First-principles data

We ran r2SCAN meta-GGA on Pu2C3-type Yb$_{2}$C$_{3}$ and found that its calculated band gap with spin-orbit coupling is 0.00 eV.
When Ba$_{8}$RhP$_{3}$Br$_{4}$ (R-3m) is calculated with HSE06 hybrid DFT, the calculated band gap with spin-orbit coupling is 1.90 eV.
We ran r2SCAN meta-GGA on Hf$_{2}$NbAl (P4/mmm) and found that its calculated band gap with spin-orbit coupling is 0.00 eV.
We ran HSE06 hybrid DFT on Mo$_{3}$Te$_{2}$S$_{4}$ (P3m1) and found that its calculated band gap with spin-orbit coupling is 0.00 eV.
When Zr$_{5}$As$_{2}$Te$_{4}$ (R-3m) is calculated with HSE06 hybrid DFT, the calculated band gap with spin-orbit coupling is 0.00 eV.
We ran r2SCAN meta-GGA on WMoBeB (Amm2) and found that its calculated band gap with spin-orbit coupling is 0.00 eV.
We ran r2SCAN meta-GGA on Mn$_{4}$SbSe$_{8}$ (R-3m) and found that its calculated band gap with spin-orbit coupling is 0.00 eV.
We ran r2SCAN meta-GGA on ScNiRhAu (Pmmm) and found that its calculated band gap with spin-orbit coupling is 0.00 eV.
When Ba$_{3}$CrSb$_{2}$O$_{9}$ (P-3m1) is calculated with r2SCAN+U, the calculated band gap with spin-orbit coupling is 0.00 eV.
When Fe7Ir (Im-3m) is calculated with r2SCAN meta-GGA, the calculated band gap with spin-orbit coupling is 0.00 eV.
When Nb$_{5}$Bi (Cmmm) is calculated with r2SCAN meta-GGA, the calculated band gap with spin-orbit coupling is 0.00 eV.
We ran r2SCAN+rVV10 on Pd5TeSe12 (C2/m) and found that its calculated band gap with spin-orbit coupling is 0.00 eV.
When SrPb$_{2}$IrO$_{6}$ (P2$_{1}$/c) is calculated with r2SCAN meta-GGA, the calculated band gap with spin-orbit coupling is 0.00 eV.
When AuSn (Fddd) is calculated with r2SCAN meta-GGA, the calculated band gap with spin-orbit coupling is 0.00 eV. In experiments on AuSn (B8_1, P63/mmc), the band gap is 0 eV (a metal, no gap).
When YPt4Ag (F-43m) is calculated with r2SCAN meta-GGA, the calculated band gap with spin-orbit coupling is 0.00 eV.
When Y$_{2}$TaIr$_{4}$Ge$_{3}$ (P-4m2) is calculated with r2SCAN meta-GGA, the calculated band gap with spin-orbit coupling is 0.00 eV.
When Ni$_{4}$PdPt$_{4}$ (I4/mmm) is calculated with r2SCAN meta-GGA, the calculated band gap with spin-orbit coupling is 0.00 eV.
We ran r2SCAN meta-GGA on Pt$_{2}$O$_{3}$ (Cmmm) and found that its calculated band gap with spin-orbit coupling is 0.00 eV.
We ran r2SCAN meta-GGA on Hf3Mo2Pt (P-3m1) and found that its calculated band gap with spin-orbit coupling is 0.00 eV.
We ran r2SCAN meta-GGA on Sr$_{2}$PtSn$_{3}$ (Fmmm) and found that its calculated band gap with spin-orbit coupling is 0.00 eV.
When Ag3Bi (Pmmn) is calculated with HSE06 hybrid DFT, the calculated band gap with spin-orbit coupling is 0.00 eV.
We ran r2SCAN+rVV10 on V$_{2}$WSe$_{2}$S$_{4}$ (P3m1) and found that its calculated band gap with spin-orbit coupling is 0.00 eV.
When Hf$_{3}$C$_{2}$S (P6$_{3}$/mmc) is calculated with r2SCAN meta-GGA, the calculated band gap with spin-orbit coupling is 0.00 eV.
We ran r2SCAN meta-GGA on Hf3Ge2 (P4/mbm) and found that its calculated band gap with spin-orbit coupling is 0.00 eV. In the lab, Hf3Ge2 (P4/mbm) shows a band gap of 0 eV (metallic, no gap).
When BaAuP (P6$_{3}$/mmc) is calculated with HSE06 hybrid DFT, the calculated band gap with spin-orbit coupling is 0.00 eV.
We ran r2SCAN meta-GGA on Hf$_{2}$TiFe$_{2}$Pd$_{2}$As$_{4}$ (Pm) and found that its calculated band gap with spin-orbit coupling is 0.00 eV.
We ran HSE06 hybrid DFT on PtAgBi (F-43m) and found that its calculated band gap with spin-orbit coupling is 0.00 eV.
When SrLaIr$_{4}$Ge$_{4}$ (P4/mmm) is calculated with r2SCAN meta-GGA, the calculated band gap with spin-orbit coupling is 0.00 eV.
We ran r2SCAN meta-GGA on CaMnIrGe$_{2}$ (I-4m2) and found that its calculated band gap with spin-orbit coupling is 0.00 eV.
We ran r2SCAN meta-GGA on Y3IrGa5 (P-62m) and found that its calculated band gap with spin-orbit coupling is 0.00 eV.
We ran r2SCAN meta-GGA on Ca$_{10}$AlTi$_{8}$TaSi$_{10}$O$_{50}$ (P-1) and found that its calculated band gap with spin-orbit coupling is 3.33 eV.
When Ga2GeBi (I-42d) is calculated with r2SCAN+rVV10, the calculated band gap with spin-orbit coupling is 0.00 eV.